- β-Ga2O3(100) surface [C2/m, monoclinic], slab thickness = 6.0 Å: revPBE ionization energy 6.88 eV
- HP3-SiS2(110) surface, slab thickness = 11.4 Å: DFT-PBE ionization energy 6.77 eV
- GeTe, (11-20) surface slab, roughly 8 Å in thickness, outermost Ge sites occupied by Pb: DFT-PBE ionization energy 4.18 eV
- InGaAlAs3 [Imm2], (010) surface, 6.2 Å film: HSE06@PBE ionization energy 5.36 eV
- thortveitite-type Cd2As2O7(110) surface, slab thickness = 5.6 Å: DFT-PBE ionization energy 7.41 eV
- AlN(001) surface [Fm-3m, cubic], slab thickness = 8.1 Å: rSCAN ionization energy 5.03 eV [experimental value: AlN (P63mc): ionisation energy = 9.5 eV (air-exposed epitaxial film, unchanged after sputter and anneal, synchrotron ARUPS)]
- Bi3SbSe3Te3, neutral Va_{Te} (next to 3 Bi) in a sheet, 20-atom supercell: DFT-PBE (remark: doubtful) ionization energy 4.82 eV
- SnGeSb4Se8, 2D sheet: DFT (LDA) (remark: doubtful) ionization energy 5.52 eV
- 2H-GaAs(11-20) surface, slab thickness = 6.0 Å: hybrid DFT (HSE06) ionization energy 5.73 eV [experimental value: GaAs (F-43m): ionisation energy = 5.5 eV (sum of gap and electron affinity)]
- InAlO3(11-20) surface [R3c, rhombohedral], slab thickness = 5.2 Å: vdW-DF-cx ionization energy 6.48 eV
- monoclinic InGaO3(100) surface, slab thickness = 6.4 Å: HSE06@PBE ionization energy 8.04 eV
- Na3YCl6(11-20) surface [R-3, rhombohedral], slab thickness = 3.5 Å: HSE06@PBE ionization energy 7.73 eV
- CoCl2 [P-3m1], sheet, 3 layers: revPBE ionization energy 5.82 eV
- BaZn2P2 [I4/mmm], (100) surface, 7.9 Å film: AM05 ionization energy 3.62 eV [experimental value: BaZn2P2 (I4/mmm): ionisation energy = 4.9 eV (powder, photoelectron yield spectroscopy)]
- cassiterite (SnO2), (001)-oriented surface, slab thickness = 8.0 Å: HSE06@PBE ionization energy 7.86 eV [experimental value: SnO2 (P42/mnm): ionisation energy = 7.9 eV (valence band maximum relative to vacuum)]
- Sn3PbS2Se2, 2D sheet: DFT (LDA) (remark: doubtful) ionization energy 4.72 eV
- Rb2S, (111) surface slab, film thickness ~9 Å: PBEsol+SOC ionization energy 2.93 eV
- GeBi2Se2Te2 [R3m, rhombohedral], 2D sheet, 1 ML: vdW-DF-C09 (remark: doubtful) ionization energy 5.37 eV
- monoclinic Ba2BiTaO6(010) surface, slab thickness = 12.1 Å: AM05 ionization energy 4.84 eV
- CsScF4(100) surface [I-4m2, tetragonal], slab thickness = 8.1 Å: optB88-vdW ionization energy 8.28 eV
- SnSiO4(010) surface [Cmmm, orthorhombic], slab thickness = 6.5 Å: DFT (LDA) ionization energy 7.72 eV
- In2GaPAs2(11-20) surface [P3m1, trigonal], slab thickness = 8.4 Å: DFT-PBEsol ionization energy 5.08 eV
- Sr2HfTiO6(100) surface [I4/m, tetragonal], slab thickness = 11.2 Å: DFT-PBEsol ionization energy 6.24 eV
- rock-salt CaSe(110) surface [Fm-3m, cubic], slab thickness = 10.4 Å: DFT-PBEsol ionization energy 4.27 eV
- Al5P3As2(100) surface [Imm2, orthorhombic], slab thickness = 7.9 Å: DFT-PBEsol ionization energy 5.62 eV
- Ge-IV(110) surface, hydrogen-terminated film, 9.8 Å thick: DFT (r2SCAN) ionization energy 4.40 eV
- Cr2BrCl5, 2D sheet: DFT-PBEsol (remark: doubtful) ionization energy 6.29 eV
- wurtzite SiGe [P63mc], (11-20) surface, 7.8 Å film, hydrogen-capped: DFT (LDA) ionization energy 4.90 eV
- InGa2AlP4(010) surface [Cm, monoclinic], slab thickness = 7.8 Å: DFT-PBEsol ionization energy 5.54 eV
- ScInF6(10-10) surface [R-3, rhombohedral], slab thickness = 4.9 Å: DFT-PBE (remark: doubtful: the cells may differ in a second way, such as a distortion that only some of them made, so their differences needn't come from the stated change) ionization energy 9.27 eV
- BiSb3Te6, 2D sheet: SCAN ionization energy 5.13 eV
- 3C-SiC(110) surface, hydrogen-terminated film, 4.6 Å thick: DFT (LDA) ionization energy 5.41 eV